DFT results

At the HISS level, FePtNi10 in C2/m (-2.4% uniaxial strain along [010]) shows a volume of 11.7 Å3/atom.

At the PET-OMat-S (machine-learned potential) level, CuAgHgSnSe4 in I-4 shows a volume of 27.2 Å3/atom.

According to r²SCAN-L, 1T-PtTe2 (-1% strain applied along the [11-20] axis) has a volume of 26.5 Å3/atom. When unstrained PtTe2 (P-3m1) is measured, the volume is 24.43 Å³/atom (diffraction).

At the DFT-r2SCAN level, ordered Mg0.5Hg0.5Se in P-4m2 shows a volume of 27.8 Å3/atom.